Q: What does SevenNet-l3i5 (machine-learned potential) give for monoclinic VNbAs₂Cl₂ [P2/m]?
A: The cell volume per atom is 19.8 A^3/atom.

Q: What does GGA-PBEsol give for cubic Mo-Ni-Sn compound MoNi₂Sn [Fm3̄m] (+0.5% biaxial strain in the (001) plane)?
A: The cell volume per atom is 13.8 A^3/atom.

Task: estimate the GGA-PBE result for rhombohedral In₃Ga₂N₄As [R3m].
Answer: cell volume per atom 16.6 A^3/atom

Q: What does r²SCAN give for trigonal magnesium zinc oxide (Mg₂ZnO₃) [P3̄m1] (-0.5% uniaxial strain along [0001])?
A: The cell volume per atom is 9.4 A^3/atom.

Q: What does GGA-PBE give for AlInN2 [R-3m] (+1.5% uniaxial strain along [0001])?
A: The cell volume per atom is 11.0 A^3/atom.

Q: What does Stillinger-Weber (force field) give for HgZnSeTe [R3m] (-2% biaxial strain in the (10-10) plane)?
A: The cell volume per atom is 27.2 A^3/atom.

Task: estimate the DFT-LDA result for romarchite (SnO) (-1% biaxial strain in the (001) plane).
Answer: cell volume per atom 16.3 A^3/atom
As measured, unstrained SnO (P4/nmm) has a volume of 17.46 Å³/atom (diffraction).

Task: estimate the PET-OMAD-S (machine-learned potential) result for double perovskite Cs2AgInBr6 [Fm-3m].
Answer: cell volume per atom 32.5 A^3/atom